Simulation summary

We ran HSE06+D3(BJ) on MgVPO2F8 (Cm) and found that its formation energy per atom is -2.8 eV atom⁻¹.
We ran DD-RSH-CAM on MgZn2O3 (I-4m2) (8 GPa) and found that its computed VBM–CBM gap is 4.9 eV. Experimentally, MgZn2O3 (alloy, P63mc) has a band gap of 3.99 eV (film, optical transmission).
When NiZn3 (I4/mmm) is calculated with PBEsol, the room-temperature resistivity is 9 uOhm cm.
When CrCo2Al (I4/mmm) is calculated with r²SCAN, the cell volume per atom is 11 Å^3/atom.
We ran r²SCAN on Pb4Ge2S3Se3 (C2/m) and found that its hole eff. mass (directional harmonic avg.) is 0.147 mₑ.
When Mg2Si2P3Bi (C2) is calculated with QSGW, the computed VBM–CBM gap is 1.6 eV.
We ran LDA on Ge2C (I-4m2) and found that its D(E) averaged from about 0.4 eV below to about 0.4 eV above EF is 0.090 states/eV per atom.
When gallium arsenide (GaAs) (+0.75% [110]/[001] shear strain) is calculated with PET-OMat-S (machine-learned potential), the strain-induced change in total energy is 0.238 meV/atom and the shearing stress is 0.395 GPa.
We ran AM05 on Cs2SeN2 (R-3m) and found that its formation energy per atom is -0.8 eV atom⁻¹.
We ran PET-OMat-S (machine-learned potential) on magnesium oxide (MgO) (P3m1) (fixed ZnO cell) and found that its wavenumber of the lowest-lying optical phonon at the Brillouin zone centre (negative if imaginary) is 83.63 cm⁻¹.
When MgLu2Zn (Fm-3m) is calculated with PBEsol, the formation energy per atom is -0.1 eV atom⁻¹.
When Cs2PdSe2 (Immm) is calculated with WC, the cell volume per atom is 31 Å^3/atom.
We ran HSE06 on Ga4AlN5 (I-4) and found that its formation energy per atom is -0.7 eV atom⁻¹.
When In5GaSe3S3 (P3m1) is calculated with r2SCAN+rVV10, the hole eff. mass (directional harmonic avg.) is 0.296 mₑ.
When TlNaTeBr4Cl2 (C2) (fixed KNaTeBr4Cl2 cell) is calculated with HSE12, the computed smallest valence-to-conduction band gap at the same k-point is 3.394 eV.
When Rb2YbCl4 (I4/mmm) is calculated with PET-OMat-S (machine-learned potential), the G_VRH is 5.89 GPa, the Young's modulus (Voigt–Reuss–Hill average) is 15.99 GPa, the elastic stiffness c11 is 46.82 GPa, the elastic stiffness c12 is 5.70 GPa, the elastic stiffness c13 is 8.42 GPa and the elastic stiffness c33 is 31.17 GPa.
When InAl3As4 (I-42m) is calculated with M08-HX, the computed VBM–CBM gap is 4.0 eV.
We ran MACE-MPA-0 (machine-learned potential) on Sc3PdAl3Si2 (P-62m) and found that its bulk modulus is 102 GPa.
When PbZn2Te3 (Imm2) is calculated with optB88-vdW, the computed VBM–CBM gap is 0.9 eV.
We ran r²SCAN on NiPtAl2 (P4/mmm) (-0.8% uniaxial strain along [001]) and found that its wavenumber of the lowest-lying optical phonon at the Brillouin zone centre (negative if imaginary) is 111.5 cm⁻¹.
We ran SevenNet-l3i5 (machine-learned potential) on Rb6OTe2 (P-3m1) and found that its cell volume per atom is 38 Å^3/atom.
We ran HSE06 on CaLaIrIn (Amm2) and found that its bulk modulus is 56 GPa.
When TiIrGe (F-43m) is calculated with r²SCAN, the highest Γ-point phonon frequency of the simulation cell is 257.2 cm⁻¹, the Poisson's ratio (Voigt–Reuss–Hill average) is 0.385, the longitudinal sound velocity vl (polycrystalline) is 4.859 km s⁻¹, the polycrystalline transverse sound velocity is 2.104 km s⁻¹ and the θD from elastic constants is 273.3 K. When TiIrGe (Pnma) is measured, the Debye temperature is 399 K (polycrystal, calorimetric, T^3 term of low-temperature specific heat).
When zirconium disilicide (ZrSi2) (I4/mmm) is calculated with r2SCAN+rVV10, the computed VBM–CBM gap is 0.0 eV. Measurements on ZrSi2 (Cmcm) find a band gap of 0 eV (metallic, no gap).
When Al4N2PSb (Pm) (+1.5% uniaxial deformation along [001], cell otherwise fixed) is calculated with MGGAC, the D(E) averaged from about 0.2 eV below to about 0.2 eV above EF is 0.107 states/eV per atom.
We ran r²SCAN on CaRuPtSi2 (I-4m2) and found that its cell volume per atom is 17 Å^3/atom.
When tetragonal zircon BiVO4 (I41/amd) (+0.8% uniaxial strain along [100]) is calculated with r²SCAN, the wavenumber of the lowest-lying optical phonon at the Brillouin zone centre (negative if imaginary) is 64.43 cm⁻¹.
We ran r²SCAN on AlB2P2As (I-4m2) (+1% biaxial strain in the (001) plane) and found that its computed VBM–CBM gap is 0.9 eV.
When gamma-indium monoselenide (+1.12% [1-100]/[11-20] shear strain) is calculated with GW (G0W0@r2SCAN), the computed VBM–CBM gap is 1.4 eV. Experimentally, unstrained InSe (rhombohedral, R3m) has a band gap of 1.32 eV (indirect).
We ran PBEsol on Ca2TeO (P4/mmm) and found that its θD from elastic constants is 341.6 K.
When WV2C2Si (P6_3/mmc) is calculated with HSE06, the wavenumber of the lowest-lying optical phonon at the Brillouin zone centre (negative if imaginary) is 63.08 cm⁻¹.
We ran PET-OMat-S (machine-learned potential) on TiCuAl2 (Fm-3m) and found that its formation energy per atom is -0.1 eV atom⁻¹.